Simulation summary

We ran PBEsol on RbGeBrI2 in #8 (+3.6% strain along [001], no Poisson relaxation) and found that its m_e* is 0.26 m_0. We ran PBEsol on ScInN2 in P4/mmm (+3% uniaxial strain along [001]) and found that its volume per atom is 12.1 Å^3/atom. We ran PBEsol on Ru2TaSn in Fm-3m and found that its density ρ is 13.22 g/cm³, its mean distance to the closest neighbouring atom is 2.735 Å, its lattice parameter a is 6.317 Å and its average distance from the Ta site to its 8 nearest neighbors is 2.735 Å. We ran PET-OMat-S (machine-learned potential) on LaScIr4 in #216 and found that its K_0 is 188 GPa. We ran HSE06@PBE on wurtzite boron nitride and found that its theoretical smallest valence-to-conduction band gap at the same k-point is 9.907 eV. When BN (hexagonal (layered), P63/mmc) is measured, the smallest direct gap is 6.42 eV (film, 300 K, photocurrent excitation spectroscopy). When ordered Ge0.4Si0.6 in #166 (+4.5% equibiaxial strain in (11-20)) is calculated with LAK, the volume per atom is 23.5 Å^3/atom. When rock-salt LaTe in Fm-3m is calculated with PBE, the K_0 is 55 GPa. In the lab, it shows a bulk modulus of 60.6 GPa. We ran PBEsol on Na4AuBiS4 in C2/m and found that its E_form is -0.65 eV per atom.